According to TPSS, Zr<sub>4</sub>Ir<sub>7</sub>Ge<sub>6</sub> (zirconium iridium germanide) (Im-3m) (remark: doubtful: it includes the strain energy of another functional's geometry) has a heat of formation of -0.8 eV atom⁻¹.
According to DFT (LDA), body-centered cubic Nb has an average volume per atom of 17 Å^3/atom. As measured, Nb (Im-3m) has a volume of 18.56 Å³/atom (diffraction).
At the DFT-PBEsol level, Ti<sub>3</sub>Cr<sub>2</sub>N<sub>4</sub> (titanium chromium nitride) (C2/m) (at 4 GPa) shows a DOS within ~0.2 eV of E<sub>F</sub> of 0.500 states/eV per atom, a G<sub>H</sub> of 172.5 GPa, a polycrystalline Young's modulus (Hill) of 431.4 GPa, a Poisson's ratio (Voigt–Reuss–Hill average) of 0.250, a polycrystalline P-wave velocity of 9.344 km/s and a transverse acoustic velocity v<sub>T</sub> in polycrystalline form of 5.394 km/s.
According to DFT-PBEsol, SnAu<sub>2</sub>InBi intermetallic (P3m1) has an average volume per atom of 27 Å^3/atom.
At the TASK level, Cd<sub>3</sub>Be<sub>2</sub>Se<sub>5</sub> (cadmium beryllium selenide) (Imm2) shows a calculated smallest direct gap of 2.644 eV.
At the DFT-PBEsol level, Nb<sub>2</sub>WTaSi<sub>4</sub>Sb<sub>4</sub> (I4mm) shows an incompressibility of 152 GPa.
At the ωB97X level, Zn<sub>2</sub>AgCu<sub>3</sub>Si<sub>2</sub>Te<sub>8</sub> (C2) shows a strong-absorption onset (α = 10 μm⁻¹) of 5.476 eV, a power reflection coefficient at 589 nm of 16.50 %, a real refractive index (589 nm) of 2.368, an extinction coefficient at 589 nm of 0.000, a real refractive index (193 nm) of 3.090 and an extinction coefficient at 193 nm of 0.869.
At the DFT (r2SCAN) level, LuGaF<sub>6</sub> (lutetium gallium fluoride) (R-3) shows a m<sub>e</sub>* of 0.55 m₀.
At the DFT-PBEsol level, ZnHfO3 (R-3c) shows a m<sub>e</sub>* of 0.38 m₀.
At the PET-OMat-S (machine-learned potential) level, InCd<sub>2</sub>Ag<sub>3</sub>Ba<sub>3</sub>Ge<sub>6</sub> (F222) shows an average volume per atom of 25 Å^3/atom.
At the WC level, Ag2CdSiSe4 (I-42m) shows a calculated smallest direct gap of 0.288 eV.
According to PBEsol+DMFT, Mn4GaC2As (P-6m2) (at 4.5 GPa) has a maximum dynamically screened moment of a d shell in the paramagnetic state of 1.535 μB, a largest instantaneous d-shell moment m<sub>inst</sub> of 2.387 μB and a quasiparticle mass enhancement of 3.574.
According to MACE-MPA-0 (machine-learned potential), CdZn3Te4 (P-4m2) has a stiffness matrix element C44 of 24.22 GPa, a Poisson's ratio (Voigt–Reuss–Hill average) of 0.320, a polycrystalline P-wave velocity of 3.499 km/s, a transverse acoustic velocity v<sub>T</sub> in polycrystalline form of 1.802 km/s and a θ<sub>D</sub> from elastic constants of 190.2 K.
According to PET-OMat-S (machine-learned potential), SrHg2Sn2 (P21/m) has an average volume per atom of 30 Å^3/atom.
At the r2SCAN-L level, Sc10Bi5Sb3Te2 (Amm2) shows a calculated energy gap of 0.0 eV.
According to DFT (LDA), MoRuIrO<sub>6</sub> (molybdenum ruthenium iridium oxide) (P3m1) (-3.6% equibiaxial strain in (0001), other strain components zero) has a calculated energy gap of 0.0 eV.
According to DFT (LDA), bcc P (remark: doubtful: it includes the strain energy of another functional's geometry) has a total-energy difference E − E_R-3m of 545.3 meV/atom.
According to DFT (r2SCAN), body-centered cubic Ga (Im-3m) has a ρ<sub>calc</sub> of 6.377 g cm⁻³, an average nearest-neighbor distance of 2.868 Å, an a-axis length of 3.311 Å and a minimum nearest-neighbour distance for Ga of 2.868 Å. In the lab, Ga (complex, Cmce) shows a density of 5.91 g/cm³ (298 K).
According to DFT (r2SCAN), MgBeMn4Se6 (P3m1) has a maximum atom-resolved spin moment of 4.482 μB.
At the MS2 level, TiFe<sub>3</sub>Al<sub>2</sub> intermetallic (P4/mmm) ((001) in-plane biaxial strain of -1.2%) shows a net magnetization of 0.2 μB/atom.
At the DFT (r2SCAN) level, Fr<sub>3</sub>HF<sub>2</sub> (P-3m1) shows a m<sub>e</sub>* of 0.39 m₀.
According to DFT-PBEsol, Nb2CrMn3Ni6 (C2/m) (remark: doubtful) has an average distance from the Ni site to its first coordination shell of 2.661 Å.
At the DFT-PBEsol level, Ru<sub>2</sub>YBP (Cmcm) shows a θ<sub>D</sub> from elastic constants of 434.4 K.
At the DFT-PBEsol level, cubic Laves phase Fe<sub>2</sub>La shows a DOS within ~0.2 eV of E<sub>F</sub> of 1.124 states/eV per atom, a spin polarization near the Fermi level of -42.22 %, a G<sub>H</sub> of 32.63 GPa, a polycrystalline Young's modulus (Hill) of 87.86 GPa, a stiffness matrix element C11 of 132.7 GPa and a stiffness matrix element C12 of 76.63 GPa.
According to PBEsol+DMFT, Mo2Rh3Co3 (Amm2) has a maximum dynamically screened moment of a d shell in the paramagnetic state of 0.341 μB, a largest instantaneous d-shell moment m<sub>inst</sub> of 1.785 μB and a quasiparticle mass enhancement of 1.486.
At the r2SCAN+D3(BJ) level, Hf2Pt2S3Se5 (P3m1) (-1% uniaxial strain along [1-100]) shows an average volume per atom of 22 Å^3/atom.
At the PET-OMat-S+D3(BJ) (machine-learned potential) level, HSbS<sub>2</sub> (C2/m) shows a heat of formation of -0.3 eV atom⁻¹.
According to DFT (r2SCAN), PbCd<sub>2</sub>ZnSe<sub>4</sub> (lead cadmium zinc selenide) (Cm) has a m<sub>e</sub>* of 0.20 m₀.
At the DFT (LDA) level, FeCo3Pt2Ni2 (P-4m2) (at 4 GPa) shows a DOS within ~0.2 eV of E<sub>F</sub> of 1.053 states/eV per atom, a spin polarization near the Fermi level of -47.74 % and a maximum atom-resolved spin moment of 2.689 μB.
At the AM05 level, HfNbLiCuSn4 (Pmm2) shows a DOS within ~0.2 eV of E<sub>F</sub> of 0.253 states/eV per atom.
According to EAM (force field), TiAu<sub>3</sub> intermetallic (Pmmn) has a lowest zone-center optical phonon frequency (negative if imaginary) of 47.86 cm⁻¹.
At the CHGNet 0.3.0 (machine-learned potential) level, Sn<sub>2</sub>MnReO<sub>6</sub> (tin manganese rhenium oxide) (Fm-3m) shows a lowest zone-center optical phonon frequency (negative if imaginary) of -205.6 cm⁻¹.